First-principles data

- D019 Ti3Sn in P63/mmc: DFT (r2SCAN) volume 18 Å³ per atom
- zinc-blende InP in F-43m, +1.2% uniaxial strain along [110]: DFT-PBE volume 27 Å³ per atom [experiment: unstrained InP (F-43m): volume = 25.41 Å³/atom (diffraction)]
- ordered Cs0.25K0.75H in Pm-3m: r2SCAN+D3(BJ) volume 25 Å³ per atom
- NiAs-type SnCu in P63/mmc: vdW-DF2 volume 22 Å³ per atom [experiment: volume = 19.33 Å³/atom (diffraction)]
- SrMg2N2 in P-3m1, +1.6% biaxial strain in the (0001) plane: DFT-PBE volume 15 Å³ per atom
- ε-dititanium nitride: PET-OMat-S (machine-learned potential) volume 12 Å³ per atom [experiment: volume = 12.37 Å³/atom (diffraction)]
- ordered Ge0.25Si0.75 in P-4m2, -0.8% biaxial strain in the (001) plane: MACE-MPA-0 (machine-learned potential) volume 21 Å³ per atom
- L12 trinickel silicide: DFT (r2SCAN) volume 10 Å³ per atom
- ZrTi2N3 in I4/mmm: DFT (r2SCAN) volume 10 Å³ per atom
- TiPtSi in F-43m: PET-OMAD-S (machine-learned potential) volume 17 Å³ per atom
- O3-sodium cobalt oxide, +1% biaxial strain in the (0001) plane: DFT (r2SCAN) volume 9 Å³ per atom
- D022 TiAl3 in I4/mmm, -1% uniaxial strain along [110]: DFT-PBEsol volume 15 Å³ per atom